Cu2MoO4 in I-4 by DFT (r2SCAN) → volume 14 Å³ per atom
orthorhombic Hf3S4 in Cmmm by DFT (r2SCAN) → volume 19 Å³ per atom
tetragonal CsTa14W20Sb4 in P4/mmm by DFT (r2SCAN) → volume 19 Å³ per atom
orthorhombic ordered Hg0.75Cd0.25Se in Pmn21 by r²SCAN+rVV10 → volume 29 Å³ per atom
La2Ru2Al2B in I4/mmm by DFT-PBEsol → volume 20 Å³ per atom
triclinic Mn8AlSi15O40 in P1 by r²SCAN+U → volume 10 Å³ per atom
KBiTeO6 in P312 by DFT (r2SCAN) → volume 17 Å³ per atom
α-GeS by DFT (r2SCAN) → volume 22 Å³ per atom; vs expt.: volume 20.48 Å³/atom (diffraction)
orthorhombic Cu2O3 in Fdd2, no spin by r²SCAN+U → volume 10 Å³ per atom
orthorhombic SrSc2Os in Cmcm by DFT (r2SCAN) → volume 31 Å³ per atom
rhombohedral CaZnO2 in R-3m by HSEsol → volume 16 Å³ per atom
Hg4CdTe5 in P21 by DFT-PBEsol → volume 38 Å³ per atom
cubic Ti16WRu15 in Fm-3m by DFT (r2SCAN) → volume 14 Å³ per atom
cubic Ni3CuN in Pm-3m, no spin by DFT (r2SCAN) → volume 10 Å³ per atom
Rb2Sc5MgIr8Ge2 in I4/mmm by r²SCAN+rVV10 → volume 19 Å³ per atom
triclinic InNbMo2O6 in P-1 by DFT (r2SCAN) → volume 15 Å³ per atom
trigonal Ni8AlGe7Te8O48 in P312 by r²SCAN+U → volume 11 Å³ per atom
orthorhombic TiCuGe in Pnma by DFT (r2SCAN) → volume 14 Å³ per atom
monoclinic Sr3PtHf2O9 in P21/c by DFT (r2SCAN) → volume 13 Å³ per atom
Sc5Te6Se2 in C2/m by r²SCAN+rVV10 → volume 29 Å³ per atom
UVO5 in Pbcm by r²SCAN+U → volume 13 Å³ per atom; vs expt.: volume 13.12 Å³/atom (diffraction)
orthorhombic Ca4(CN2)N2 in Pnma by hybrid DFT (HSE06) → volume 16 Å³ per atom
tetragonal Ta3Co2Pd2 in I4/mmm, no spin by DFT (r2SCAN) → volume 15 Å³ per atom
HfGeO4 in C2 by HSEsol → volume 10 Å³ per atom; vs expt.: HfGeO4 (I41/a): volume 10.34 Å³/atom (diffraction)
hexagonal Th7CoCu3Si9 in P-6 by DFT (r2SCAN) → volume 21 Å³ per atom
rhombohedral Cd(OH)Cl in R-3m by r²SCAN+rVV10 → volume 15 Å³ per atom; vs expt.: Cd(OH)Cl (P63mc): volume 14.87 Å³/atom (diffraction)
Hf5C4N in R-3m by DFT (r2SCAN) → volume 12 Å³ per atom
monoclinic Ca4H5(NH)(NH2) in C2/m by DFT (r2SCAN) → volume 12 Å³ per atom
tetragonal CaB2C2 in I4/mcm by HSEsol → volume 10 Å³ per atom
orthorhombic ScAl2BO6 in Pnma by DFT (r2SCAN) → volume 9 Å³ per atom
orthorhombic LaTi3NbN5 in Pmmn by DFT-PBEsol → volume 11 Å³ per atom
hexagonal Ba7Ga6C36 in P-62m by r²SCAN+rVV10 → volume 15 Å³ per atom